{"formula": "Zr4Co2Al5", "sg": "P2/m", "xc": "r²SCAN", "total magnetic moment per atom [Bohr magnetons per atom]": 0.00}
{"formula": "TaFe4Pd", "sg": "F-43m", "xc": "r²SCAN", "total magnetic moment per atom [Bohr magnetons per atom]": 1.52}
{"formula": "PuRu2Sn", "sg": "Fm-3m", "xc": "r²SCAN", "total magnetic moment per atom [Bohr magnetons per atom]": 1.02}
{"formula": "hexagonal BaCa3Rh", "sg": "P6_3/mmc, hexagonal", "xc": "r²SCAN", "total magnetic moment per atom [Bohr magnetons per atom]": 0.14}
{"formula": "RbK3Pt2As2", "sg": "Pm", "xc": "r²SCAN+rVV10", "total magnetic moment per atom [Bohr magnetons per atom]": 0.12}
{"formula": "triclinic C8H10N4NiO6S2", "sg": "P-1, triclinic", "xc": "r²SCAN+rVV10", "total magnetic moment per atom [Bohr magnetons per atom]": 0.06}
{"formula": "orthorhombic Cr2PdPt5", "sg": "Pbam, orthorhombic", "xc": "r²SCAN", "total magnetic moment per atom [Bohr magnetons per atom]": 0.00}
{"formula": "monoclinic C6H6Br2Cl2CuN4", "sg": "C2/c, monoclinic", "xc": "r²SCAN+rVV10", "total magnetic moment per atom [Bohr magnetons per atom]": 0.00}
{"formula": "tetragonal InIrZr2", "sg": "P4/mmm, tetragonal", "xc": "r²SCAN", "total magnetic moment per atom [Bohr magnetons per atom]": 0.00}
{"formula": "orthorhombic C2H6MnO6S", "sg": "Fddd, orthorhombic", "xc": "r²SCAN+U+rVV10", "total magnetic moment per atom [Bohr magnetons per atom]": 0.00}
{"formula": "Ag6HgF12", "sg": "R-3", "xc": "r²SCAN", "total magnetic moment per atom [Bohr magnetons per atom]": 0.21}
{"formula": "triclinic Ag2Au8Cr", "sg": "P-1, triclinic", "xc": "r²SCAN", "total magnetic moment per atom [Bohr magnetons per atom]": 0.00}
{"formula": "hexagonal Ge2Mn3Y", "sg": "P6_3/mmc, hexagonal", "xc": "r²SCAN", "total magnetic moment per atom [Bohr magnetons per atom]": 0.48}
{"formula": "orthorhombic Co2IrW", "sg": "Ama2, orthorhombic", "xc": "r²SCAN", "total magnetic moment per atom [Bohr magnetons per atom]": 0.00}
{"formula": "ScTaV2O6", "sg": "R3", "xc": "r²SCAN+U", "total magnetic moment per atom [Bohr magnetons per atom]": 0.00}
{"formula": "trigonal Cl6KNaNp", "sg": "P-31c, trigonal", "xc": "r²SCAN+rVV10", "total magnetic moment per atom [Bohr magnetons per atom]": 0.33}
{"formula": "hexagonal Cl3H2Ti", "sg": "P6_3/mmc, hexagonal", "xc": "r²SCAN+U+rVV10", "total magnetic moment per atom [Bohr magnetons per atom]": 0.00}
{"formula": "monoclinic Ba3Fe2O8Sc", "sg": "P2/c, monoclinic", "xc": "r²SCAN+U", "total magnetic moment per atom [Bohr magnetons per atom]": 0.64}
{"formula": "UIrGa", "sg": "P-62m", "expt.": "saturation moment per atom = 0.333 μB (Fe2P type, polycrystal, 4.2 K, spontaneous moment)", "xc": "r²SCAN", "total magnetic moment per atom [Bohr magnetons per atom]": 0.00}
{"formula": "monoclinic Cu2Ni", "sg": "C2/m, monoclinic", "xc": "r²SCAN", "total magnetic moment per atom [Bohr magnetons per atom]": 0.00}
{"formula": "tetragonal Co2MgZr", "sg": "P4/mmm, tetragonal", "xc": "r²SCAN", "total magnetic moment per atom [Bohr magnetons per atom]": 0.00}
{"formula": "hexagonal B6Hf2W", "sg": "P6/mmm, hexagonal", "xc": "r²SCAN", "total magnetic moment per atom [Bohr magnetons per atom]": 0.05}
{"formula": "tetragonal CoLa2SnY", "sg": "P4/mmm, tetragonal", "xc": "r²SCAN", "total magnetic moment per atom [Bohr magnetons per atom]": 0.00}
{"formula": "tetragonal FMnRaSb", "sg": "P4/nmm, tetragonal", "xc": "r²SCAN+rVV10", "total magnetic moment per atom [Bohr magnetons per atom]": 0.00}
{"formula": "monoclinic Ba2NbO6U", "sg": "C2/m, monoclinic", "xc": "r²SCAN+U", "total magnetic moment per atom [Bohr magnetons per atom]": 0.30}
{"formula": "rhombohedral CrMo3Zr2", "sg": "R-3m, rhombohedral", "xc": "r²SCAN", "total magnetic moment per atom [Bohr magnetons per atom]": 0.00}
{"formula": "tetragonal Cu3Y5", "sg": "P4/mmm, tetragonal", "xc": "r²SCAN", "total magnetic moment per atom [Bohr magnetons per atom]": 0.00}
{"formula": "tetragonal MnSi2TaY2", "sg": "P-4m2, tetragonal", "xc": "r²SCAN", "total magnetic moment per atom [Bohr magnetons per atom]": 0.55}
{"formula": "Fe3Se4", "sg": "I41", "expt.": "Fe3Se4 (C2/m): saturation moment per atom = 0.1671 μB (powder, experimental value quoted from Tewari 2020)", "xc": "r²SCAN", "total magnetic moment per atom [Bohr magnetons per atom]": 0.00}
{"formula": "monoclinic CrNiSe4", "sg": "C2/m, monoclinic", "xc": "r²SCAN+rVV10", "total magnetic moment per atom [Bohr magnetons per atom]": 0.00}
{"formula": "trigonal Br9LiMn2Rb3", "sg": "P-3m1, trigonal", "xc": "r²SCAN+U+rVV10", "total magnetic moment per atom [Bohr magnetons per atom]": 0.60}
{"formula": "tetragonal Ba2LaCu3O7 (La-123)", "sg": "P4mm, tetragonal", "xc": "r²SCAN", "total magnetic moment per atom [Bohr magnetons per atom]": 0.00}